Simulation summary

* hexagonal AgBiCd (space group P63mc, No. 186), same cell size and shape as SrAgBi: GGA-PBEsol mean distance to the nearest neighbour 2.846 Å, mean distance from the Cd site to its 14 nearest neighbours 3.757 Å
* monoclinic CaCdO7V2 (space group C2, No. 5): GGA-PBEsol shear modulus (Hill average) 28.18 GPa, Young's modulus (Hill average) 76.08 GPa, highest zone-centre vibration of the computed cell 916.7 cm⁻¹, energy of mixing from Cd2V2O7 and Ca2V2O7 in the C2/m structure 2.168 meV/atom, Poisson's ratio (Hill average) 0.350, longitudinal speed of sound in a polycrystal 5.622 km/s
* trigonal Al3CuPt2 (space group P-3m1, No. 164): TM energy of formation -0.72 eV per atom
* monoclinic Ca2LaO6Ta (space group C2/m, No. 12): GGA-PBEsol volume 14.1 Å³ per atom
* trigonal SZn (space group P3m1, No. 156), -1% (11-20) biaxial strain: r²SCAN strain normal to the (11-20) plane 0.810 %
* monoclinic In2S4Te (space group C2/m, No. 12): PBEsol+D3(BJ) (remark: doubtful: it relaxed to a cell whose proportions differ from the given one's by over 8%) volume 23.2 Å³ per atom
* trigonal Al2LuMgPt2 (space group P-3m1, No. 164): LDA volume 16.8 Å³ per atom
* monoclinic Ca3Cl3S2SeTl3 (space group Cm, No. 8): rVV10 bulk modulus 28 GPa
* tetragonal Al2N4SnZn (space group I-4, No. 82): MS0 volume 11.9 Å³ per atom
* tetragonal SiTi (space group P4/mmm, No. 123), same cell size and shape as TiAl: PET-MAD-S 1.6 (machine-learned potential) lowest optical phonon at the zone centre (negative if imaginary) 172.0 cm⁻¹
* rhombohedral C2NbSc (space group R-3m, No. 166), same cell size and shape as TiNbC2: LDA density of states within about 0.2 eV of the Fermi level 0.150 states/eV per atom
* tetragonal ordered W0.625Mo0.375 (space group P-4m2, No. 115): mBEEF volume 15.6 Å³ per atom
* hexagonal Pt6VW (space group P-6m2, No. 187): PBEsol+DMFT largest lasting moment of a d shell in the paramagnet 0.644 μB, largest instantaneous moment of a d shell 1.977 μB, mass enhancement of the quasiparticles 1.304
* orthorhombic CHf3N3W (space group Amm2, No. 38): MACE-MPA-0 (machine-learned potential) lowest optical phonon at the zone centre (negative if imaginary) 48.38 cm⁻¹
* zinc-blende NSc (space group F-43m, No. 216): rSCAN volume 14.5 Å³ per atom [expt.: NSc (Fm-3m): volume = 11.46 Å³/atom (diffraction)]
* monoclinic BiSSc2 (space group C2/m, No. 12): AM05 volume 21.3 Å³ per atom
* orthorhombic MoNb5 (space group Cmmm, No. 65): GGA-PBEsol (remark: without LO-TO splitting) top optical phonon 236 cm⁻¹
* hexagonal AgAlZn (space group P-6m2, No. 187): HSE volume 16.9 Å³ per atom
* A15 IrTi3 (space group Pm-3n, No. 223): r²SCAN lattice constant a 4.995 Å, density 8.947 g/cm³, mean distance to the nearest neighbour 2.571 Å, mean distance from Ir to its 12 nearest neighbours 2.793 Å [expt.: a = 5.008 Å (polycrystal, 295 K, powder XRD)]
* trigonal Cd2MgS6Zn3 (space group P3m1, No. 156): MACE-MPA-0 (machine-learned potential) volume 22.6 Å³ per atom
* tetragonal AgAu6CuSc4 (space group I4mm, No. 107): SCAN density of states within about 0.4 eV of the Fermi level 0.325 states/eV per atom
* cubic C (space group Fd-3m, No. 227), under uniaxial strain of -1.2% in the [111] direction: GGA-PBEsol volume 5.6 Å³ per atom [expt.: unstrained C (Fd-3m): volume = 5.67 Å³/atom (283 K, diffraction)]
* hexagonal AlRbSi (space group P-6m2, No. 187): GAM hole mass (harmonic mean over directions) 0.275 m_e, shear modulus (Hill average) 23.08 GPa, Young's modulus (Hill average) 56.14 GPa, elastic constant C11 105.1 GPa, elastic constant C12 29.82 GPa
* rhombohedral Al3As6Ga4P (space group R3m, No. 160), under uniaxial strain of +1.5% in the [0001] direction: r²SCAN energy relative to the unstrained cell 2.239 meV/atom, uniaxial stress, positive in tension 2.126 GPa